{"compound": "CrRbSe2O8", "space_group": "P-3", "system": "parallel spin alignment", "method": "DFT-PBEsol", "magnetization M [μ_B/atom]": 0.25}
{"compound": "GaFe3Mg2", "space_group": "R-3m", "method": "AM05", "magnetization M [μ_B/atom]": 1.09}
{"compound": "Al3Co3TiTa", "space_group": "Pmm2", "method": "DFT-HSE06", "remark": "doubtful: the cells may be in different spin or electronic states, so their differences needn't come from the stated change", "density of states N(E) averaged over approximately EF ± 0.2 eV [states/eV per atom]": 0.390}
{"compound": "LaTeO", "space_group": "Cmce", "method": "r2SCAN+rVV10", "remark": "doubtful", "real refractive index (589 nm)": 3.165, "optical extinction coefficient at a wavelength of 589 nm": 1.680}
{"compound": "CuAu-type PtNi", "system": "+2.4% (100) biaxial strain", "method": "r2SCAN+SOC", "magnetization M [μ_B/atom]": 0.61, "experimental value": "unstrained Ni0.5Pt0.5 (alloy, Fm-3m): saturation moment per atom 0.22 μB (average moment per atom)"}
{"compound": "Pt7Mn", "space_group": "Cmmm", "system": "+0.75% (001) biaxial strain", "method": "DFT-PBEsol", "cell volume per atom [Å3/atom]": 14.8}
{"compound": "MoTiNb2", "space_group": "P4/mmm", "system": "in the Nb2WMo lattice", "method": "DFT (LDA)", "density of states N(E) averaged over approximately EF ± 0.2 eV [states/eV per atom]": 1.319, "mean Fermi velocity ⟨vF⟩ [10⁵ m/s]": 4.114}
{"compound": "ordered Ba0.25Ca0.75Se", "space_group": "Imma", "method": "DFT-r2SCAN", "E_form [eV/atom]": -2.27}
{"compound": "GaAgS2", "space_group": "R-3m", "method": "DFT-PBEsol", "isotropic shear modulus μ (Hill approximation) [GPa]": 17.10, "E_Hill [GPa]": 47.60, "C11 [GPa]": 101.2, "C12 [GPa]": 37.04, "C13 [GPa]": 42.86, "experimental value": "GaAgS2 (I-42d): shear modulus 19 GPa, Young's modulus 52 GPa"}
{"compound": "Co4FeZr", "space_group": "F-43m", "system": "-2.4% (001) biaxial strain", "method": "DFT (LDA)", "strain energy per atom [meV atom⁻¹]": 14.92, "⟨σ∥⟩ (tension positive) [GPa]": -8.636}
{"compound": "RuCoPt2Al6", "space_group": "P3m1", "method": "SevenNet-0 (machine-learned potential)", "cell volume per atom [Å3/atom]": 15.5}
{"compound": "AlAgNiTa", "space_group": "F-43m", "method": "HSE12", "C44 [GPa]": 87.86, "Poisson's ratio (Voigt–Reuss–Hill average)": 0.372}
{"compound": "AsPTe2S4", "space_group": "P1", "method": "DFT-PBEsol", "remark": "doubtful", "hole effective mass (harmonic mean over directions) [m_0]": 0.706}
{"compound": "bismuthinite (Bi2S3)", "space_group": "Pnma", "system": "+3% (100) biaxial strain", "method": "r2SCAN+D3(BJ)", "hole effective mass (harmonic mean over directions) [m_0]": 2.069, "strain energy per atom [meV atom⁻¹]": 11.41, "⟨σ∥⟩ (tension positive) [GPa]": 2.341}
{"compound": "Bi2Se3O10", "space_group": "C2/c", "method": "DFT-HSE06", "remark": "doubtful: it includes the strain energy of another functional's geometry", "E_form [eV/atom]": -0.94}
{"compound": "anti-NiAs-type NbN", "system": "uniaxial [11-20] strain of -1.5%", "method": "HISS+SOC", "density of states N(E) averaged over approximately EF ± 0.2 eV [states/eV per atom]": 0.115}
{"compound": "Hg6TeS5", "space_group": "P31m", "method": "DFT-r2SCAN", "calculated electronic band gap [eV]": 0.00}
{"compound": "Pt2Ni3Al5", "space_group": "C2/m", "method": "DFT-HSE06", "cell volume per atom [Å3/atom]": 12.9}
{"compound": "PdCo3Ge4", "space_group": "C2/m", "method": "DFT-r2SCAN", "density of states N(E) averaged over approximately EF ± 0.2 eV [states/eV per atom]": 0.570, "isotropic shear modulus μ (Hill approximation) [GPa]": 69.44, "E_Hill [GPa]": 182.3, "Poisson's ratio (Voigt–Reuss–Hill average)": 0.313, "isotropic aggregate VP [km s⁻¹]": 5.412, "S-wave velocity of the polycrystalline material [km s⁻¹]": 2.825}
{"compound": "ordered La4WTe2Se0.5S0.5", "space_group": "C2/m", "method": "DFT-PBEsol", "bulk modulus [GPa]": 58}
{"compound": "PbSnGe3Si", "space_group": "Cc", "method": "DFT-r2SCAN", "density of states N(E) averaged over approximately EF ± 0.4 eV [states/eV per atom]": 0.058, "total energy with respect to the Cm configuration with 71% unlike-atom pairs [meV atom⁻¹]": 0.220}
{"compound": "Pb2NiPdLa2", "space_group": "P-6m2", "method": "PET-OMat-S (machine-learned potential)", "softest optical mode frequency at q = 0 (negative if unstable) [cm⁻¹]": -53.27}
{"compound": "TaPd3TeSe7", "space_group": "Pm", "method": "DFT (LDA)", "density of states N(E) averaged over approximately EF ± 0.4 eV [states/eV per atom]": 0.409}
{"compound": "TiSeS4", "space_group": "P2/m", "system": "-2.4% (100) biaxial strain", "method": "HSE06+D3", "calculated electronic band gap [eV]": 1.09}
{"compound": "SnCoFeCuGe", "space_group": "Pmma", "system": "90° spiral magnetic order", "method": "DFT-PBEsol", "highest spin moment of any atom [μ_B]": 1.294, "density of states N(E) averaged over approximately EF ± 0.4 eV [states/eV per atom]": 0.737}
{"compound": "C6H8N2", "space_group": "P21/c", "system": "at 6 gigapascals", "method": "r2SCAN+D3(BJ)", "softest optical mode frequency at q = 0 (negative if unstable) [cm⁻¹]": 103.3}
{"compound": "Hf2Ba3S7", "space_group": "I4/mmm", "system": "under +2.4% shear between [110] and [001]", "method": "DFT-PBEsol", "calculated electronic band gap [eV]": 0.56}
{"compound": "La2ZrO2", "space_group": "I4/mmm", "method": "v2-sregTM", "density of states N(E) averaged over approximately EF ± 0.2 eV [states/eV per atom]": 1.671}
{"compound": "Ag3Ba2Se2P2", "space_group": "I4/mmm", "method": "DFT-r2SCAN", "cell volume per atom [Å3/atom]": 25.8}
{"compound": "NbCsCl6", "space_group": "R-3m", "method": "PBE0", "calculated electronic band gap [eV]": 4.06}
{"compound": "SnHfZrS6", "space_group": "P3m1", "method": "r2SCAN+rVV10", "bulk modulus [GPa]": 38}
{"compound": "CoAlCu10", "space_group": "P-62m", "method": "optB86b-vdW+SOC", "density of states N(E) averaged over approximately EF ± 0.4 eV [states/eV per atom]": 0.568, "highest spin moment of any atom [μ_B]": 1.222, "largest single-atom μ_orb (magnitude) [μ_B]": 0.237}